Calculated properties

At the DFT (PBEsol) level, TiIrCoGe in I-4m2 shows a c44 of 73.03 GPa and a ν_H of 0.360.
At the PET-MAD-S 1.6 (machine-learned potential) level, InCaSiH in P3m1, #156 shows a c44 of 29.37 GPa, a ν_H of 0.244, a longitudinal sound speed in the polycrystalline material of 4.944 km s⁻¹, a v_t (polycrystal) of 2.877 km s⁻¹ and a Θ_D (elastic) of 350.6 K.
At the SevenNet-0 (machine-learned potential) level, Cs2Ca2SbBi in P4mm, #99 (remark: doubtful: it relaxed to a cell whose proportions differ from the given one's by over 8%) shows a c44 of 9.85 GPa, a ν_H of 0.301, a longitudinal sound speed in the polycrystalline material of 2.773 km s⁻¹, a v_t (polycrystal) of 1.479 km s⁻¹ and a Θ_D (elastic) of 137.5 K.
At the PET-OMAD-S (machine-learned potential) level, Al2GaBN4 in P3m1, #156 shows a c44 of 99.50 GPa, a ν_H of 0.310, a calculated Vickers hardness (empirical relation) of 14.03 GPa, a longitudinal sound speed in the polycrystalline material of 9.045 km s⁻¹, a v_t (polycrystal) of 4.746 km s⁻¹ and a Θ_D (elastic) of 743.8 K.
According to MACE-MPA-0 (machine-learned potential), NiAg8 in I4/mmm has a c44 of 46.02 GPa, a ν_H of 0.352, a longitudinal sound speed in the polycrystalline material of 3.588 km s⁻¹, a v_t (polycrystal) of 1.716 km s⁻¹ and a Θ_D (elastic) of 222.5 K.
At the MACE-MPA-0 (machine-learned potential) level, Pb2FeKO6 in R3, #146 (remark: not the ground state; doubtful: it relaxed to a cell whose proportions differ from the given one's by over 8%) shows a c44 of 33.13 GPa, a ν_H of 0.314, a longitudinal sound speed in the polycrystalline material of 4.336 km s⁻¹, a v_t (polycrystal) of 2.259 km s⁻¹ and a Θ_D (elastic) of 308.0 K.
According to SevenNet-0 (machine-learned potential), SnScO2 in R-3m, #166 has a c44 of 13.82 GPa, a ν_H of 0.314, a longitudinal sound speed in the polycrystalline material of 4.833 km s⁻¹, a v_t (polycrystal) of 2.518 km s⁻¹ and a Θ_D (elastic) of 337.0 K.
According to DFT-LDA, kesterite ZnCu2GeSe4 has a c44 of 43.80 GPa, a ν_H of 0.313, a longitudinal sound speed in the polycrystalline material of 4.527 km s⁻¹, a v_t (polycrystal) of 2.360 km s⁻¹ and a Θ_D (elastic) of 285.2 K. In the lab, ZnCu2GeSe4 (I-42m) shows a Debye temperature of 260 K (polycrystal, from elastic constants, from ultrasonic pulse-echo speeds of sound).
At the MACE-MPA-0 (machine-learned potential) level, In2Au3Sc2 in R-3m, #166 shows a c44 of 11.14 GPa, a ν_H of 0.389, a longitudinal sound speed in the polycrystalline material of 3.050 km s⁻¹, a v_t (polycrystal) of 1.299 km s⁻¹ and a Θ_D (elastic) of 157.0 K.
According to PET-OMat-S (machine-learned potential), AlMn2AgO4 in I-42m, #121 (remark: not the ground state) has a c44 of 39.90 GPa, a highest zone-center phonon frequency of the computed cell of 687.8 cm^-1 and a ν_H of 0.375.
At the HSE06 hybrid DFT level, SrPt3Cu2 in P6/mmm shows a c44 of 55.48 GPa, a ν_H of 0.290, a longitudinal sound speed in the polycrystalline material of 4.246 km s⁻¹, a v_t (polycrystal) of 2.308 km s⁻¹ and a Θ_D (elastic) of 294.8 K.
At the Stillinger-Weber (force field) level, CdHg4S5 in I-4 shows a c44 of 32.54 GPa, a ν_H of 0.321, a longitudinal sound speed in the polycrystalline material of 3.808 km s⁻¹, a v_t (polycrystal) of 1.955 km s⁻¹ and a Θ_D (elastic) of 222.7 K.